According to mBJ, PbTl2MoWO8 (R3m) (remark: doubtful) has a hole effective mass m_h* harmonically averaged over directions of 2.207 m₀. At the mBEEF level, U2RuGa8 (P4/mmm) (remark: not the ground state; doubtful) shows a net magnetic moment μ of 0.40 μB per atom. According to DFT (PBEsol), WTiSn2Se8 (C2/m) ((001) biaxial strain, ε = -0.5%) has an energy difference ΔE with respect to the unstrained lattice of 0.283 meV/atom and an average in-plane stress (tensile positive) of -0.316 GPa. According to r2SCAN+D3(BJ), ZrSn2S4Se2 (Cm) (+1.6% uniaxial strain along [010]) has an average electron effective mass of 0.63 m₀. At the DFT (r2SCAN) level, NpFe2Si2 (I4/mmm) (remark: doubtful: it relaxed to a cell whose proportions differ from the given one's by over 8%) shows a DOS near E_F (about ±0.2 eV) of 0.493 states/eV per atom, an electron spin polarization in an energy window around E_F of 30.77 % and a highest spin moment of any atom of 3.707 μB. According to DFT (LDA), ordered Sn1.5Ge0.5Pb5 (R3m) has an atomic volume of 37.8 Å3/atom. According to DFT (PBEsol), Li2MgI4 (Cmmm) has a calculated E_g of 3.30 eV. According to DFT (r2SCAN), Li2PbSnS2Se2 (P2) (P2 atomic arrangement with 44% mixed pairs) (remark: doubtful) has an average electron effective mass of 0.35 m₀. According to DFT (PBEsol), ordered Mg0.25Zn0.75Ni (P4/mmm) has a DOS near E_F (about ±0.2 eV) of 0.275 states/eV per atom, a polycrystalline shear modulus in the Voigt-Reuss-Hill approximation of 67.23 GPa, an aggregate Young's modulus Y (VRH) of 175.3 GPa, a single-crystal elastic constant C11 of 227.8 GPa, a single-crystal elastic constant C12 of 86.69 GPa and a single-crystal elastic constant C13 of 133.5 GPa. According to DFT (r2SCAN), CaMnPH (P6_3mc) (remark: not the ground state; doubtful: it relaxed to a cell whose proportions differ from the given one's by over 8%) has an atomic volume of 17.9 Å3/atom. At the DFT (r2SCAN) level, Nb2Co3Al (P4/mmm) ((110) biaxial strain, ε = +3%) shows a lattice constant a of 2.772 Å, a c of 10.40 Å, a ρ of 8.110 g/cc, an average distance from each atom to its closest neighbor of 2.533 Å, a minimum distance from Al to its nearest neighbors of 2.422 Å and a longest center-to-vertex distance in the Al coordination polyhedron of 2.522 Å. According to DFT (LDA), Mg3S2Se (P6_3mc) (remark: doubtful: it includes the strain energy of another functional's geometry) has a formation energy per atom of -1.42 eV/atom. At the hybrid DFT (HSE06) level, MnCrF6 (R-3) (lattice fixed to that of CdCrF6) shows a net magnetic moment μ of 0.88 μB per atom. At the r2SCAN+rVV10 level, HfNbSe2Te2 (C2/m) shows a DOS near E_F (about ±0.2 eV) of 0.462 states/eV per atom. According to DFT (PBEsol), Pb2SnZnSe4 (P4/mmm) (lattice fixed to that of Pb2SnZnS4) has a R at 589 nm of 57.81 %, a real refractive index (589 nm) of 4.572, a k at 589 nm of 3.508, a real refractive index (193 nm) of 1.137 and a k at 193 nm of 1.963. According to r2SCAN+rVV10, Ba4PtAu (C2/m) has a formation energy per atom of -0.60 eV/atom. At the TM level, Ti2FeF9 (P-3m1) shows a net magnetic moment μ of 0.25 μB per atom. According to DFT (r2SCAN), WRu4 (I4/m) (lattice fixed to that of WAl4) has a DOS near E_F (about ±0.2 eV) of 1.151 states/eV per atom, a single-crystal elastic constant C11 of 209.8 GPa, a single-crystal elastic constant C12 of -10.50 GPa, a single-crystal elastic constant C13 of 248.7 GPa, a single-crystal elastic constant C33 of 347.9 GPa and a single-crystal elastic constant C44 of 167.0 GPa. According to hybrid DFT (HSE06), Ba2CoZnO2S2 (P3m1) (lattice fixed to that of Sr2CoZnO2S2) has an onset of the high-absorption region (α ≥ 10/μm) of 4.430 eV, a R at 589 nm of 13.63 %, a real refractive index (589 nm) of 2.171, a k at 589 nm of 0.000, a real refractive index (193 nm) of 2.596 and a k at 193 nm of 0.697. At the DFT (PBEsol) level, ordered AlSb0.5P0.5 (I-42d) shows a median of the energy distribution of optical transitions of 3.893 eV. In the lab, TiNi3 (P63/mmc) shows a volume of 11.67 Å³/atom (diffraction). At the BEEF-vdW level, TiNi3 (I4/mmm) shows an atomic volume of 11.9 Å3/atom. According to PBEsol0, CuOI (Pna2_1) has a calculated E_g (direct) of 1.082 eV. At the DFT (PBEsol) level, Ti2Ge2Te7 (C2/m) shows an average distance from the Ti site to its 4 nearest neighbors of 2.723 Å. According to PBEsol+DMFT, FeNi5Pt (Imm2) has a long-time d-shell moment in the paramagnet (maximum over sites) of 2.456 μB and a highest instantaneous on-site magnetic moment of the d electrons of 2.729 μB. According to hybrid DFT (HSE06), Mg2LiAlTe4 (I-42m) has an atomic volume of 31.9 Å3/atom. At the rVV10 level, VCrMoMn (P4_2/mmc) shows a calculated E_g of 0.00 eV. At the DFT (PBEsol) level, W2P3 (C2/m) shows an atomic volume of 15.1 Å3/atom. According to hybrid DFT (HSE06), CaLi2Ga (Fm-3m) has a DOS near E_F (about ±0.2 eV) of 0.555 states/eV per atom, a Fermi-surface average of v_F of 4.778 10⁵ m/s, a polycrystalline shear modulus in the Voigt-Reuss-Hill approximation of 13.84 GPa, an aggregate Young's modulus Y (VRH) of 36.02 GPa, a polycrystalline Poisson's ratio ν (Hill average) of 0.301 and an isotropic aggregate V_P of 4.362 km/s. At the DFT (r2SCAN) level, ordered Ga2Sb1.5As3.5 (R3) (remark: doubtful: the gap is so narrow that the bands may be inverted) shows an average electron effective mass of 0.15 m₀. According to DFT (r2SCAN), ordered Sn0.5Ge0.5Si2N4 (Pm) (-1% [100] uniaxial strain) has a lattice constant a of 7.744 Å, a length of lattice vector b of 3.016 Å, a c of 7.913 Å, a ρ of 4.266 g/cc, an average distance from each atom to its closest neighbor of 1.756 Å and a minimum distance from Sn to its nearest neighbors of 1.942 Å. At the SevenNet-0 (machine-learned potential) level, Tl2ZnSnSe4 (I-42m) shows an atomic volume of 28.7 Å3/atom. At the TASK level, AlB4N5 (I-4m2) (-1% biaxial strain in the (100) plane) shows a calculated E_g of 4.37 eV.